Computed values

Calculations on ordered Hf0.25Zr0.75N (P-3m1) (at 4 gigapascals) with revPBE yield a theoretical energy gap of 0.00 eV.
Calculations on ordered Bi2S1.5Te1.5 (C2/m) with r²SCAN+rVV10 yield a density ρ of 6.946 g/cm^3, a mean nearest-neighbour (NN) spacing of 2.853 Å, an a of 20.93 Å, a unit cell dimension b of 4.197 Å, a cell length c of 7.173 Å and a conventional unit cell angle β of 93.97 deg.
With GW (G₀W₀@PBE), we obtain for the hafnium tin oxide HfSnO4 (Cmmm) (uniaxial strain ε = +1% along [100]) a theoretical Eg (direct) of 3.605 eV.
Calculations on Al4 Bi1 Sb3 (P-4m2) with DFT (PBE) (remark: without LO-TO splitting) yield a highest Γ-point phonon frequency of 322 cm^-1.
Calculations on the lead tin telluride Pb3SnTe4 (P4/mmm) with revPBE yield a theoretical Eg (direct) of 0.324 eV.
Calculations on intermetallic CoAl2 (P-3m1) (at 2 gigapascals) with DFT (PBEsol) yield a relative change in volume ΔV/V0 of -1.538 %.
Calculations on the iridium molybdenum oxide IrMoO5 (Amm2) (biaxially strained by -1.2% in the (001) plane) with DFT (PBEsol) yield an average volume per atom of 12.7 Å^3/atom.
With DFT (PBE), we obtain for As1 O6 Pb1 Sb1 (P312) a theoretical energy gap of 1.98 eV.
With MACE-MPA-0+D3(BJ) (machine-learned potential), we obtain for ordered Ge0.5Si0.5S2 (I-4) (uniaxial [110] strain of +3.6%, laterally clamped) a strain energy Es of 3.599 meV atom⁻¹ and a uniaxial tensile stress (negative in compression) of 1.335 GPa.
In experiments on ZrS2 (C6 (CdI2 type), P-3m1), the density is 3.87 g/cm³ (298 K). With DFT (PBEsol), we obtain for ZrS2 (Pca21) a density ρ of 4.423 g/cm^3, a mean nearest-neighbour (NN) spacing of 2.514 Å, an a of 6.376 Å, a unit cell dimension b of 6.014 Å, a cell length c of 6.084 Å and a minimum Zr–neighbor distance d_min of 2.469 Å.
Experimentally, unstrained CaCd2P2 (P-3m1) has a band gap of 1.58 eV (powder, photoluminescence). With rSCAN, we obtain for the calcium cadmium phosphide CaCd2P2 (P-3m1) (uniaxial [11-20] strain of +1.6%, laterally clamped) a theoretical Eg (direct) of 1.174 eV.
Calculations on the hafnium zirconium titanium silicide HfZrTi2Si4 (Pmmm) (at 3 gigapascals) with DFT (PBEsol) yield an electronic DOS in a window of about ±0.2 eV centered on the Fermi energy of 0.500 states/eV per atom.
Measurements on unstrained AgF (NaCl structure, Fm-3m) find a zone-centre TO phonon of 5.1 THz, or 170 cm⁻¹. Calculations on rock-salt silver(I) fluoride (uniaxial [001] strain of +2.4%, laterally clamped) with PET-MAD-S 1.6 (machine-learned potential) (remark: without LO-TO splitting) yield a highest Γ-point phonon frequency of 199 cm^-1.
Calculations on Cl1 Cu1 I1 Na1 (R3m) (at 2 gigapascals) with DFT (PBE) yield an average volume per atom of 25.5 Å^3/atom.
With MACE-MPA-0 (machine-learned potential), we obtain for C3 Ge3 Pb1 Si5 (P3m1) (uniaxial strain ε = +1.5% along [1-100]) a strain energy Es of 1.126 meV atom⁻¹ and a uniaxial tensile stress (negative in compression) of 1.414 GPa.
With PW91, we obtain for ordered In0.75Al0.25P (P3m1) (remark: doubtful: it includes the strain energy of another functional's geometry) a formation energy per atom of -0.32 eV per atom.
Calculations on Hg1 Li2 O6 Si2 (R-3) with MACE-MPA-0 (machine-learned potential) yield a frequency of the lowest Γ-point optical mode (negative values denote imaginary frequencies) of 42.39 cm^-1.
Calculations on C1 Ge1 Sn2 (P-4m2) with vdW-DF2 yield an average volume per atom of 25.9 Å^3/atom.
Calculations on As1 Ga5 N1 P3 (Imm2) with r2SCAN meta-GGA yield an average volume per atom of 18.6 Å^3/atom.
With r2SCAN meta-GGA, we obtain for NaBiZr2O6 (R3) (-1% biaxial strain in the (10-10) plane) (remark: without LO-TO splitting) a highest Γ-point phonon frequency of 782 cm^-1.
With rigid-ion Morse (force field), we obtain for GeSiO4 (Cmmm) (+2% uniaxial strain along [010]) a strain energy Es of 4.960 meV atom⁻¹ and a uniaxial tensile stress (negative in compression) of 8.738 GPa.
With r2SCAN meta-GGA, we obtain for C6 Si5 Sn1 (P31m) an average volume per atom of 11.1 Å^3/atom.
When unstrained AgInO2 (3-layer polytype, R-3m) is measured, the highest zone-centre phonon is 614 cm⁻¹ (powder, Raman). Calculations on 2H-silver indium oxide (under biaxial strain of -3% in the (0001) plane, other dimensions fixed) with PET-OMAD-S+D3(BJ) (machine-learned potential) (remark: without LO-TO splitting) yield a highest Γ-point phonon frequency of 701 cm^-1.
Calculations on As1 In4 P1 Sb2 (I-4) with WC yield a formation energy per atom of -0.13 eV per atom.